{"compound": "TaFeP", "space_group": "Pnma, #62", "method": "GGA-PBEsol", "V/N [Å3/atom]": 12.3}
{"compound": "BaGa2F8", "space_group": "P4/mmm, #123", "method": "r²SCAN+rVV10", "V/N [Å3/atom]": 15.9}
{"compound": "Na2MgSi", "space_group": "P4/nmm, #129", "method": "r²SCAN", "V/N [Å3/atom]": 20.8}
{"compound": "SmMnC2", "space_group": "Amm2, #38", "method": "r²SCAN", "V/N [Å3/atom]": 13.4}
{"compound": "Na2LiNiH6", "space_group": "Fm-3m", "method": "GGA-PBE", "V/N [Å3/atom]": 9.1}
{"compound": "C2H6O2S", "space_group": "Cmcm, #63", "method": "r²SCAN+D4", "V/N [Å3/atom]": 9.1, "experiment": "volume 9.22 Å³/atom (4 K, diffraction)"}
{"compound": "Gd2CSe", "space_group": "P6_3/mmc, #194", "method": "GGA-PBE", "V/N [Å3/atom]": 21.1}
{"compound": "Gd2Zn2O2S3", "space_group": "I-4m2", "method": "GGA-PBE", "V/N [Å3/atom]": 18.4}
{"compound": "Li2Fe4O7", "space_group": "P-1, #2", "method": "r²SCAN+U", "V/N [Å3/atom]": 9.8}
{"compound": "Li5AsSe4", "space_group": "P2_1/m, #11", "method": "r²SCAN", "V/N [Å3/atom]": 20.4}
{"compound": "UMn2P2", "space_group": "Pnma, #62", "method": "r²SCAN", "V/N [Å3/atom]": 17.4}
{"compound": "TaRhSi", "space_group": "P-62m", "method": "r²SCAN", "V/N [Å3/atom]": 14.6, "experiment": "TaRhSi (Pnma): volume 14.51 Å³/atom (diffraction)"}